DD-RSH-CAM gives AgAlSiO4 [I-4] a computed bandgap energy of 6.51 eV.
LDA predicts that cubic KLiO [No. 216] has an atomic volume of 15.1 Å³ per atom.
TASK gives wurtzite magnesium telluride [No. 186] a computed bandgap energy of 4.79 eV. Experimentally, MgTe (P63mc) has a band gap of 3.49 eV (β, wurtzite, direct).
r²SCAN predicts that orthorhombic GaIrS [No. 31] has a ΔHf of -0.52 eV atom⁻¹.
HSE06+D3(BJ) predicts that CdI2-type silicon(IV) sulfide (+0.75% axial strain in the [11-20] direction) (remark: without LO-TO splitting) has a highest Γ-point phonon frequency of 597 cm⁻¹. In the lab, unstrained SiS2 (bulk chain structure of edge-sharing tetrahedra, Ibam) shows a highest zone-centre phonon of 630 cm⁻¹ (Raman).
PET-MAD-S 1.6 (machine-learned potential) predicts that rhombohedral AuCa2IO2 [No. 166] has a bulk elastic modulus of 57 GPa.
PET-OMat-S (machine-learned potential) gives L12 FePt3 (-0.8% (001) biaxial strain) (remark: not the ground state) a lowest optical phonon frequency at Γ (imaginary shown as negative) of 101.7 cm⁻¹.
LDA gives tetragonal Pt3Ta2 [No. 139] an electronic DOS in a window of about ±0.2 eV centered on the Fermi energy of 0.554 states/eV per atom.
DD-r²SCANH gives cinnabar (mercury(II) sulfide) [No. 154] a computed bandgap energy of 2.35 eV. In experiments on it, the band gap is 2.1 eV (cinnabar (alpha), direct).
r²SCAN+D3(BJ)-ATM predicts that cubic calcium fluoride bromide [No. 216] has an ω_max(Γ) of the simulation cell of 245.3 cm⁻¹.
r²SCAN gives monoclinic CuGa3In2O6 [No. 12] (-3% (001) biaxial strain) a lowest optical phonon frequency at Γ (imaginary shown as negative) of 57.22 cm⁻¹.
PET-OMat-S+D3(BJ) (machine-learned potential) predicts that tetragonal CGe2Si5 [No. 121] ([110], [001] shear strain component = +0.75%) has a strain energy Es of 0.272 meV/atom and a shearing stress of 0.649 GPa.
HSE06 gives rhombohedral Hg2S5Zn3 [No. 160] (-1% axial strain in the [11-20] direction) a lowest optical phonon frequency at Γ (imaginary shown as negative) of 25.08 cm⁻¹.
GFN1-xTB (tight binding) predicts that orthorhombic carborundum [No. 65] (remark: without LO-TO splitting) has a highest Γ-point phonon frequency of 1301 cm⁻¹. When SiC (3C (zinc blende), F-43m) is measured, the highest zone-centre phonon is 797.5 cm⁻¹ (292 K, FTIR reflectance).
r²SCAN+D3(BJ) predicts that α-N [Pa-3] (at 2 GPa) (remark: doubtful: two programs disagree under rVV10) has an atomic volume of 16.4 Å³ per atom.
vdW-DF2 gives ZrTa3Al2C2 [P3m1] an electronic DOS in a window of about ±0.2 eV centered on the Fermi energy of 0.387 states/eV per atom.
PET-MAD-S 1.6 (machine-learned potential) gives cubic NPtV3 [No. 221] a polycrystalline longitudinal sound velocity of 5.601 km s⁻¹, a transverse elastic wave velocity in the polycrystal of 2.557 km s⁻¹ and a ΘD (elastic) of 374.0 K.
SCAN+rVV10 predicts that tetragonal CCoPdY2 [No. 123] has an atomic volume of 17.4 Å³ per atom.
r²SCAN predicts that monoclinic As3Hf3N2PZr3 [No. 8] has a ΔHf of -1.42 eV atom⁻¹.
PET-OMat-S (machine-learned potential) gives rhombohedral AgBa2P [No. 160] a shear modulus (VRH average) of 12.20 GPa, a VRH-averaged elastic modulus E of 30.76 GPa, a C11 of 40.39 GPa, a C12 of 17.55 GPa, a C13 of 9.82 GPa and a C33 of 38.77 GPa.
r²SCAN+SOC predicts that tetragonal Cl4CsTlZn [No. 107] has an effective mass of electrons of 0.82 m_0.
PET-MAD-S 1.6 (machine-learned potential) gives monoclinic LuRb2SbTe4 [No. 10] a ΔHf of -1.10 eV atom⁻¹.
r²SCAN predicts that Hf3BN [R3m] has a crystal density of 12.32 g/cm3, a mean NN distance of 2.288 Å, a lattice parameter along the a axis of 3.309 Å, a c lattice constant of 23.89 Å and a ⟨d⟩ from the B site to its 6 NNs of 2.331 Å.
SevenNet-l3i5 (machine-learned potential) gives monoclinic Au2Ba3Cl2O4Sr [No. 8] a lowest optical phonon frequency at Γ (imaginary shown as negative) of 36.72 cm⁻¹.